Ge₂PtS₃Se₃, nanosheet, +1% equibiaxial in-plane strain
functional: HSE06@PBE
calculated E_gap: 1.20 eV

Sr2ZrNbO6 (P4/mmm)
functional: LAK
mean density of states in a window of roughly ±0.2 eV centred on EF: 0.243 states/eV per atom

NiO (Fm-3m), +2% biaxial strain in the (001) plane
functional: PBE
remark: not the ground state
mean density of states in a window of roughly ±0.2 eV centred on EF: 0.518 states/eV per atom
average electron speed at the Fermi level: 2.931 10⁵ m/s
spin polarization P close to the Fermi level: 3.26 %
max. atomic spin moment ms: 1.455 Bohr magnetons
strain energy per atom: 3.932 meV per atom
average in-plane stress (σxx + σyy)/2 (tensile > 0): 3.911 GPa
measured: unstrained NiO (Fm-3m): ordered moment 2 μB (for Ni, bulk)

AsCu₃ (Pm3̄m)
functional: MACE-MPA-0 (machine-learned potential)
mean atomic volume: 13.3 Å^3/atom
measured: AsCu3 (P-3c1): volume 13.48 Å³/atom (diffraction)

IrAl (Pm-3m), on the lattice of CoAl
functional: SevenNet-l3i5 (machine-learned potential)
G_Hill: 80.29 GPa
Young's modulus (Voigt–Reuss–Hill average): 228.8 GPa
second-order elastic constant C11: 536.0 GPa
second-order elastic constant C12: 496.8 GPa
second-order elastic constant C44: 184.1 GPa

NiAl₂ (Immm), -1.6% (001) biaxial strain
functional: PBE
lowest q = 0 optical phonon frequency ν_opt (minus sign if imaginary): 197.7 cm⁻¹

Pb6SeS5 (C2/m), +0.75% biaxial strain in the (010) plane
functional: GLLB-SC
remark: doubtful
harmonic average of the effective mass of holes over crystal directions: 0.185 m0

WTe₂, nanosheet, +1% equibiaxial in-plane strain
functional: PBE
valence band maximum below the vacuum level: 4.69 eV

BiCu₃S₃ (R3̄), +0.8% (0001) biaxial strain
functional: PBEsol
lattice parameter a: 6.723 angstrom
lattice parameter c: 19.54 angstrom
volumetric mass density: 6.457 g/cm³
mean nearest-neighbor separation: 2.398 angstrom
shortest center-to-vertex distance in the Bi coordination polyhedron: 2.836 angstrom
longest Bi–X distance (X = first-shell neighbor): 2.838 angstrom
measured: unstrained BiCu3S3 (wittichenite, P212121): density 6.19 g/cm³ (synthetic)

Pt2MnO4 (Fd-3m)
functional: PBE+U
max. atomic spin moment ms: 4.550 Bohr magnetons

SrCaPbTiO₆ (I4̄), (001) biaxial strain, ε∥ = -2.25%, ε⊥ = 0
functional: PBE
remark: doubtful: it includes the strain energy of another functional's geometry
strain energy per atom: 36.67 meV per atom

Ni₄AgCuSn₂ (Pm), +3% shear deformation between [001] and [010]
functional: PET-OMat-S (machine-learned potential)
strain energy per atom: 1.508 meV per atom
shear stress τ: 1.151 GPa

Li4Fe3CoO8 (R-3m)
functional: vdW-DF-C09
remark: doubtful: it includes the strain energy of another functional's geometry
formation enthalpy: -1.73 eV atom⁻¹

Fe₆TeSe₅ (R3), at a pressure of 4 GPa
functional: RPBE
net spin moment: 0.00 Bohr magnetons per atom

Zr2TiMoSi8 (P2)
functional: PBE
shortest center-to-vertex distance in the Si coordination polyhedron: 2.521 angstrom
longest Si–X distance (X = first-shell neighbor): 2.956 angstrom

Ru2Cl3Br3 (Amm2), +2.4% biaxial strain in the (001) plane, other dimensions held
functional: rVV10
mean nearest-neighbor separation: 2.459 angstrom
shortest center-to-vertex distance in the Ru coordination polyhedron: 2.417 angstrom
longest Ru–X distance (X = first-shell neighbor): 2.529 angstrom

Cd₆S₃Se₂Te (P31m), +3% strain along [11̄00], no Poisson relaxation
functional: PBE
mean nearest-neighbor separation: 2.635 angstrom
shortest center-to-vertex distance in the Cd coordination polyhedron: 2.589 angstrom
longest Cd–X distance (X = first-shell neighbor): 2.865 angstrom

TiSiO4 (Cmmm), -1% biaxial strain in the (001) plane
functional: PBE
lowest q = 0 optical phonon frequency ν_opt (minus sign if imaginary): 66.58 cm⁻¹

cubic SrTiO3 (Pm-3m)
functional: B3LYP
calculated direct band gap: 4.038 eV
measured: smallest direct gap 3.77 eV (cubic perovskite, single crystal, 300 K, spectroscopic ellipsometry)

Pt₃S₂Se₄ (P3m1), (0001) biaxial strain, ε∥ = +1.5%, ε⊥ = 0
functional: PBE+D3(BJ)
remark: doubtful
mean density of states in a window of roughly ±0.2 eV centred on EF: 0.189 states/eV per atom

BaSrHfTiO₆ (Pmmm), [001] axis strained uniaxially by -0.75%
functional: PBEsol
harmonic average of the effective mass of holes over crystal directions: 1.242 m0
strain energy per atom: 0.633 meV per atom
uniaxial stress σ (positive in tension): -2.072 GPa

CsCl-type VRu, -1% (001) biaxial strain
functional: LDA
volumetric mass density: 9.887 g/cm³
mean nearest-neighbor separation: 2.550 angstrom
shortest center-to-vertex distance in the Ru coordination polyhedron: 2.550 angstrom
longest Ru–X distance (X = first-shell neighbor): 2.550 angstrom
strain along the (001) plane normal: 1.373 %

rock-salt AgCl (Fm3̄m)
functional: PBE+D3
remark: without LO-TO splitting
top zone-centre optical mode: 105 cm⁻¹
measured: highest zone-centre phonon 119 cm⁻¹ (25 K, far-infrared reflection)

Sc₂Sb₂SeTe₅ (Pm)
functional: PET-MAD-S 1.6 (machine-learned potential)
bulk modulus K: 28 GPa